DFT results

Ga₃PAs₂ (Immm) was studied in r2SCAN, where its density ρ equals 5.933 g/cm^3, its average nearest-neighbor distance equals 2.589 Å, its lattice parameter a equals 3.682 Å, its unit-cell parameter b equals 5.269 Å, its unit-cell edge length c equals 11.25 Å and its mean distance d_avg of the 6 nearest atoms from the Ga site equals 2.631 Å.
MnCu₄Te₃Se (Cm) was studied in PBEsol, where its net magnetic moment μ equals 0.34 Bohr magnetons per atom.
Within HSE06, Al₃B₃P₄As₂ (P3m1) is found to have a computed direct band gap of 1.440 eV, a directional harmonic mean hole mass ⟨1/m_h*⟩⁻¹ of 0.344 m₀, a G_VRH of 71.99 GPa, a modulus of elasticity (Hill average) of 176.4 GPa, a second-order elastic constant C11 of 199.6 GPa and a second-order elastic constant C12 of 47.94 GPa.
Within HSE06, U (Cmcm) is found to have a density of states within about 0.2 eV of the Fermi energy of 1.332 states/eV per atom and a ⟨v_F⟩ of 4.290 10⁵ m/s.
NiPd₇ (Fm3̄m) (FM) was studied in PBEsol, where its density of states within about 0.4 eV of the Fermi energy equals 1.618 states/eV per atom, its spin polarization P close to the Fermi level equals -26.18 % and its max. atomic spin moment m_s equals 0.910 Bohr magnetons.
Within LAK, Zr₂HfS₆ (P3̄1m) (remark: doubtful: it includes the strain energy of another functional's geometry) is found to have an E_form of -1.83 eV per atom.
Within AM05, Cd2WMoN4 (P-6m2) is found to have a volume of 11.2 Å3/atom.
Cd2Sn2STe3 (P4/mmm) was studied in r2SCAN, where its 589 nm reflectivity equals 50.45 %, its refractive index at 589 nm equals 3.666, its extinction coefficient at 589 nm equals 2.797, its refractive index at 193 nm equals 1.224 and its extinction coefficient at 193 nm equals 1.611.
CuInSb (F4̄3m) was studied in PBEsol, where its E_form equals 0.02 eV per atom.
PtRu₅W₂ (Amm2) was studied in r2SCAN, where its G_VRH equals 189.3 GPa, its modulus of elasticity (Hill average) equals 477.4 GPa, its isotropic Poisson ratio (VRH) equals 0.261, its longitudinal sound speed in the polycrystalline material equals 6.118 km/s, its transverse acoustic velocity v_T in polycrystalline form equals 3.481 km/s and its Θ_D (elastic) equals 475.8 K.
Within r2SCAN, TaK₃SeTe₃ (R3m) (uniaxially strained by -1% along [0001]) is found to have an electron effective mass of 1.01 m₀.
In5P3As2 (C2) was studied in PBEsol, where its volume equals 26.5 Å3/atom.
Within PBEsol, NaInHfF6 (P312) (+3% biaxial strain in the (10-10) plane) is found to have a volume of 18.7 Å3/atom.
CdSe (P4₂/mnm) (under biaxial strain of +4.5% in the (100) plane, other dimensions fixed) was studied in PBE0, where its computed direct band gap equals 1.803 eV. In the lab, unstrained CdSe (hexagonal, P63mc) shows a band gap of 1.7 eV.
Within r2SCAN, MnAgTe₂ (Cm) is found to have a density of states within about 0.4 eV of the Fermi energy of 0.463 states/eV per atom and a max. atomic spin moment m_s of 4.076 Bohr magnetons.
Ti₂SnTe₃Se₃ (P3m1) was studied in HSE06+D3(BJ), where its density of states within about 0.2 eV of the Fermi energy equals 0.208 states/eV per atom.
Ni₆CoMn (Pmm2) (uniaxially strained by +1.5% along [001]) was studied in PBEsol, where its density of states within about 0.2 eV of the Fermi energy equals 1.188 states/eV per atom, its spin polarization P close to the Fermi level equals -54.72 %, its max. atomic spin moment m_s equals 3.044 Bohr magnetons, its E(ε) − E(0) equals 1.762 meV per atom and its uniaxial stress (tension positive) equals 3.769 GPa.
TiO₂ (Fd3̄m) was studied in DD-RSH-CAM, where its computed direct band gap equals 7.563 eV. In experiments on TiO2 (anatase, I41/amd), the smallest direct gap is 3.98 eV (experiment quoted from earlier work).
In₄AuNiLa₁₂ (P6̄2m) was studied in PET-OMat-S (machine-learned potential), where its volume equals 32.0 Å3/atom.
Rb2HgF6 (Fm-3m) (on the lattice of Cs2HgF6) was studied in PBEsol, where its density of states within about 0.2 eV of the Fermi energy equals 1.093 states/eV per atom.
Within r2SCAN, GaAuSc (P6̄m2) is found to have a density of states within about 0.2 eV of the Fermi energy of 0.515 states/eV per atom and a ⟨v_F⟩ of 5.214 10⁵ m/s.
PbHgCu₂S₂Se₂ (Fmm2) was studied in LAK, where its density of states within about 0.2 eV of the Fermi energy equals 0.238 states/eV per atom.
Within PBEsol, Ga₆InP₃As₄ (R3m) (ε_biax = +2% in the (0001) plane) is found to have a volume of 23.0 Å3/atom.
Within r2SCAN, B2Al5P7 (R3m) (at 2 GPa) is found to have a directional harmonic mean hole mass ⟨1/m_h*⟩⁻¹ of 0.387 m₀.